Q: What does HSE give for PtBi8Si7O28 (P1)?
A: The calculated bandgap is 1.49 eV.

Q: What does r²SCAN give for tetragonal KN3 (I4/mcm)?
A: The volume per atom is 16.3 Å^3/atom.
As measured, it has a volume of 16.62 Å³/atom (diffraction).